RuWMoO8 [Cm], biaxial ε∥ = -1.5%, (100) plane by PBEsol → longest distance from W to its first shell of neighbours 2.140 Å, strain normal to the (100) plane 1.063 %
YGaCl6 [R-3], on the lattice of BiGaCl6 by LDA (VWN) → calculated smallest direct gap 2.971 eV
TaNb7N4 [P3m1] by PBEsol → formation energy -0.95 eV/atom
Ti2NbMn3 [P4/mmm] by r2SCAN (remark: doubtful: the k-mesh, or the interpolation on it, may be too coarse) → density of states within about 0.2 eV of the Fermi level 0.910 states/eV per atom
Sc2CoAl [P4/mmm], on the lattice of Sc2CoIn by MGGAC → density of states within about 0.2 eV of the Fermi level 0.425 states/eV per atom, mean Fermi velocity 4.802 10⁵ m/s, spin polarisation near the Fermi level 0.49 %, largest spin moment on one atom 1.508 μB
1T-PtSe2 [P-3m1] by LDA → density of states within about 0.2 eV of the Fermi level 0.242 states/eV per atom, mean Fermi velocity 3.774 10⁵ m/s
HfZr2NiSi4 [Pm], on the lattice of HfTi2NiSi4 by r2SCAN → density of states within about 0.2 eV of the Fermi level 0.408 states/eV per atom
LiCu2SbS4 [I-42m] by r2SCAN → density 3.970 g/cm³, mean distance to the nearest neighbour 2.326 Å, lattice constant a 5.488 Å, lattice constant c 10.67 Å, mean distance from the Li site to its 4 nearest neighbours 2.433 Å
LiGe2P3 [Imm2] by PET-OMAD-S (machine-learned potential) → formation energy -0.16 eV/atom
SnPb4Se5 [R-3m], ε_[1-100] = +2.4%, uniaxial by PBEsol → volume 28.2 Å³/atom
LaTeO [Cmce] by PBEsol → volume 22.9 Å³/atom
YRh2GaPb [P4/nmm] by r2SCAN → lowest optical phonon at the zone centre (negative if imaginary) 37.29 cm⁻¹
UCo2Ge2 [I4/mmm] by r2SCAN (remark: doubtful) → volume 16.0 Å³/atom; vs expt.: volume 15.81 Å³/atom (diffraction)
Ti2WAl2 [C2/m], biaxial ε∥ = +2.4%, (001) plane by r2SCAN → density of states within about 0.2 eV of the Fermi level 0.730 states/eV per atom, energy relative to the unstrained cell 17.09 meV/atom, mean in-plane stress, positive in tension 6.758 GPa
Cs2KMoBr6 [Fm-3m] by r2SCAN+rVV10 → net magnetic moment 0.30 μB/atom
ScGaO3 [Pmn2_1] by evGW@r2SCAN → calculated smallest direct gap 5.954 eV